Q: What does r2SCAN give for SrSeO4 (strontium selenate) (I4_1/a) ((001) in-plane biaxial strain of -2.25%, no out-of-plane cell relaxation) (remark: without LO-TO splitting)?
A: The top zone-centre optical mode is 897 cm-1.

Q: What does DD-RSH-CAM+SOC give for monoclinic scandium oxyfluoride (P2_1/c)?
A: The computed Eg (direct) is 8.722 eV.

Task: estimate the r2SCAN result for orthorhombic AgCNS (-2% isotropic strain within the (001) plane) (remark: without LO-TO splitting).
Answer: top zone-centre optical mode 2178 cm-1
When unstrained AgCNS (C2/c) is measured, the highest zone-centre phonon is 2150 cm⁻¹ (powder, Raman).

Task: estimate the r2SCAN result for ScIn3S6 (R3) (remark: without LO-TO splitting).
Answer: top zone-centre optical mode 337 cm-1

Q: What does PBEsol give for TiCo2Pt (P4/mmm)?
A: The C44 is 174.2 GPa, the Poisson's ratio from the Hill-averaged bulk and shear moduli is 0.183, the polycrystalline longitudinal sound velocity is 5.255 km s⁻¹, the polycrystalline transverse sound velocity is 3.273 km s⁻¹ and the elastic-constant Debye temperature TD is 464.0 K.

Task: estimate the r2SCAN result for Ba2SrZn (P4/mmm).
Answer: heat of formation -0.10 eV/atom

Task: estimate the r2SCAN+SOC result for Ti2Ru3Al (P4/mmm) (+1.2% isotropic strain within the (001) plane).
Answer: ΔE vs. the undeformed cell 5.755 meV/atom and ⟨σ∥⟩ (tension positive) 5.380 GPa

Q: What does r2SCAN+rVV10 give for W2O2I7Br (P1)?
A: The density ρ is 6.226 g/cm3, the average nearest-neighbour interatomic distance is 2.408 Å, the lattice parameter a is 7.178 Å, the cell parameter along the b axis is 7.223 Å, the c is 7.571 Å and the ⟨dNN⟩ for Br is 2.478 Å.

Task: estimate the PBEsol result for Os6AlSi (P4/mmm) (lattice fixed to that of Ni6AlSi).
Answer: lowest Γ-point phonon frequency excluding acoustic modes (imaginary reported as negative) 50.54 cm-1

Task: estimate the r2SCAN result for PbZnTe2 (P3m1).
Answer: CBM effective mass 0.10 m0

Task: estimate the PBEsol result for Sc2Ni2Te (P-6m2) (lattice fixed to that of Y2Ni2Te).
Answer: near-EF spin polarization -2.63 % and largest atomic spin magnetic moment 0.051 Bohr magnetons

Q: What does PBEsol give for CuAu-ordered GaAlN2 (under 12 GPa) (remark: without LO-TO splitting)?
A: The top zone-centre optical mode is 734 cm-1.

Q: What does PBEsol give for Mg5SSe4 (Immm) (under 6 GPa)?
A: The lowest Γ-point phonon frequency excluding acoustic modes (imaginary reported as negative) is 91.28 cm-1, the lattice thermal conductivity (κxx + κyy + κzz)/3 at 300 K is 11.98 W/(m·K) and the Tr(κL)/3 at 300 K with zero isotopic mass variance is 12.36 W/(m·K).

Task: estimate the r2SCAN result for Cd4HgSeTe4 (R3m).
Answer: volume 34.0 A^3/atom

Q: What does HSE06 give for KSrSb (P4/nmm)?
A: The computed Eg (direct) is 1.846 eV and the 50th-percentile optical transition energy is 3.873 eV.

Task: estimate the SevenNet-0 (machine-learned potential) result for Cd6Te5Se (P31m).
Answer: C44 9.10 GPa, max. Γ phonon freq. (computed cell) 154.0 cm-1, Poisson's ratio from the Hill-averaged bulk and shear moduli 0.372, polycrystalline longitudinal sound velocity 3.018 km s⁻¹, polycrystalline transverse sound velocity 1.362 km s⁻¹ and elastic-constant Debye temperature TD 139.4 K

Task: estimate the r2SCAN+D3(BJ) result for Cd4SnS5 (Imm2).
Answer: heat of formation -0.70 eV/atom

Task: estimate the SevenNet-0 (machine-learned potential) result for Rb3K3OSe2 (Fmm2).
Answer: volume 32.4 A^3/atom

Q: What does HSE06 give for CoTe (P63/mmc)?
A: The computed Eg is 0.00 eV.

Task: estimate the r2SCAN result for Cu2ZrTe3 (C2/m) (under 4 GPa) (remark: without LO-TO splitting).
Answer: top zone-centre optical mode 250 cm-1

Task: estimate the LDA result for Al4CuIr (I422).
Answer: computed Eg 0.00 eV

Task: estimate the r2SCAN+SOC result for Ir2Zn3 (R-3m).
Answer: computed Eg 0.00 eV

Q: What does r2SCAN+D3(BJ) give for SrZnO2 (P3121)?
A: The CBM effective mass is 0.38 m0.

Q: What does PBEsol give for V2MoCu (P4/nmm)?
A: The lowest Γ-point phonon frequency excluding acoustic modes (imaginary reported as negative) is 62.70 cm-1, the phonon-limited in-plane resistivity ρab at 300 K is 18.67 μΩ·cm, the phonon-limited electrical resistivity ρc at 300 K is 32.97 μΩ·cm, the e-ph coupling constant is 0.371 and the electronic mean free path ℓ at 300 K is 7.638 nm.

Q: What does HSE06 give for hexagonal Pd2Ge (P-62m) (+3% biaxial strain in the (0001) plane) (remark: without LO-TO splitting)?
A: The top zone-centre optical mode is 219 cm-1.

Task: estimate the HSE06 result for Cd2Mg3ZnTe6 (P1) (remark: doubtful: it includes the strain energy of another functional's geometry).
Answer: ΔE_mix vs. Imm2 CdZn2Te3 and Imm2 CdMg2Te3 3.853 meV/atom

Task: estimate the PET-OMAD-S (machine-learned potential) result for Ba2SrSeO6 (Fm-3m).
Answer: incompressibility 113 GPa

Q: What does MACE-MPA-0 (machine-learned potential) give for CoNi3 (R-3m)?
A: The isotropic shear modulus μ (Hill approximation) is 101.5 GPa, the Young's modulus (Voigt–Reuss–Hill average) is 263.0 GPa, the C11 is 374.1 GPa, the C12 is 147.3 GPa, the C13 is 121.2 GPa and the C33 is 397.6 GPa.

Task: estimate the HSE06 result for Nb4Au (Fmmm).
Answer: D(E) averaged from about 0.2 eV below to about 0.2 eV above EF 0.726 states/eV per atom

Task: estimate the r2SCAN result for AlCu3 (Pmmm) (remark: without LO-TO splitting).
Answer: top zone-centre optical mode 303 cm-1

Task: estimate the PET-MAD-S 1.6 (machine-learned potential) result for ZnCd4S2Te3 (R3m).
Answer: heat of formation -0.65 eV/atom

Task: estimate the evGW0@r2SCAN result for Ti2SnGeO8 (Cmmm).
Answer: computed Eg (direct) 3.558 eV